BLYP+D3 run on AlPS4 (C2/m), sheet, 3 layers finished: electron band mass = 0.45 m₀
r²SCAN run on CuS3ScSn (P21/m), Zn atom occupying a Cu lattice site (ZnCu), 1 in 6 finished: computed largest gap near EF = 1.091 eV, computed gap between the highest occupied and lowest unoccupied levels = 0.000 eV
HISS run on PSe4Y (P-1) finished: computed minimum vertical band gap = 2.431 eV
r2SCAN+SOC run on Au3InSc4 (R-3m) finished: mean density of states in a window of roughly ±0.4 eV centred on EF = 0.710 states/eV per atom
GAM run on Nb5Si3 (P63/mcm), As atom occupying a Nb lattice site (AsNb) (8-fold site), 1 in 20 finished: mean density of states in a window of roughly ±0.4 eV centred on EF = 0.692 states/eV per atom
HSE run on AgAlSe2 (P42/m), (101) surface plane, 12.9 Å film finished: computed energy gap = 3.44 eV; vs experimental value: bulk AgAlSe2 (I-42d): band gap = 2.55 eV
LC-ωPBE run on Ba2LaO6Ru (R-3) (remark: not the ground state) finished: computed largest gap near EF = 7.860 eV, computed gap between the highest occupied and lowest unoccupied levels = 7.860 eV, largest single-site spin moment (m_max) = 2.000 μ_B; vs experimental value: Ba2LaO6Ru (P-1): ordered moment = 1.96 μB (powder, for Ru, neutron diffraction)
r²SCAN run on AlCu2LaMg (I-4m2), (100) surface plane, 6.2 Å film (remark: doubtful) finished: mean density of states in a window of roughly ±0.2 eV centred on EF = 0.864 states/eV per atom
BLYP run on Sr2Ni3 (Immm), (100) surface, 8.4 Å film finished: work function = 1.36 eV
PET-OMat-S (machine-learned potential) run on C15 TiCo2 (Fd-3m), Hf substituting for Co, 1 in 16 finished: ΔE_sub = 0.97 eV
GGA-PBEsol run on Cd4SSe2Te (R3m), neutral F interstitial (F_i), 48-atom cell, from the pure elements finished: ΔEf = -1.94 eV
GGA-PBEsol run on Al5Ga2P2Sb6Si (Cm), middle pair (remark: doubtful: the reference from which the result counts may be unsound) finished: pair interaction energy E_int (negative values indicate attraction) = -0.046 eV
HSE run on Ag2Cs2S4Ti (P42/mcm), Zr atom occupying a Ti lattice site (ZrTi), 1 in 4 finished: computed largest gap near EF = 2.604 eV, computed gap between the highest occupied and lowest unoccupied levels = 2.604 eV; vs experimental value: undoped Ag2Cs2S4Ti (P42/mcm): band gap = 2.44 eV (optical absorption)
HLE17 run on BaMoO4 (P21/m), (001) surface plane, 14.9 Å film finished: computed energy gap = 4.14 eV; vs experimental value: BaMoO4 (I41/a): optical gap = 4.43 eV (at an unstated temperature, by optical absorption, on a single crystal)
GGA-PBEsol run on NTaW (P4/nmm) finished: C33 = 583.4 GPa, C44 = 157.6 GPa, ν (Hill average) = 0.266, longitudinal wave velocity of the polycrystalline aggregate = 5.908 km s⁻¹, vt (polycrystal) = 3.334 km s⁻¹, Debye temperature (elastic) = 478.9 K
mBEEF run on τ-B6Co23 (remark: doubtful: it includes the strain energy of another functional's geometry) finished: E_f = -0.11 eV/atom
r²SCAN run on AlAuTa2 (P4/mmm), Ge atom occupying an Al lattice site (GeAl), 1 in 8 finished: ΔE_sub = 0.55 eV
r²SCAN run on Ge2Pt2Y (P4/nmm), neutral C interstitial (C_i), 30-atom cell, from the pure elements (remark: doubtful: it includes the strain energy of another functional's geometry) finished: ΔEf = 2.64 eV
GGA-PBEsol run on CaPt3Si (I4mm), (100) surface plane, 8.0 Å film finished: work function = 4.15 eV
GGA-PBEsol run on Mg4MnSTe4 (I-4), (100) surface plane, 14.7 Å film finished: γ_surf = 0.62 J/m2
PET-OMat-S (machine-learned potential) run on AuBaGa2 (R-3m) finished: C44 = 21.63 GPa, ν (Hill average) = 0.346, longitudinal wave velocity of the polycrystalline aggregate = 3.065 km s⁻¹, vt (polycrystal) = 1.487 km s⁻¹, Debye temperature (elastic) = 167.6 K
PBEsol+DMFT run on BMn (I41/amd) finished: maximum long-time d-shell magnetic moment in the paramagnetic phase = 1.316 μ_B, largest instantaneous d-shell magnetic moment = 2.271 μ_B
HSE06+D3(BJ) run on Bi2Sb2SeTe5 (C2/m) finished: computed largest gap near EF = 0.377 eV, computed gap between the highest occupied and lowest unoccupied levels = 0.377 eV
r2SCAN+rVV10 run on FeNb2S6 (C2/m) (remark: doubtful: it includes the strain energy of another functional's geometry) finished: E_f = -1.00 eV/atom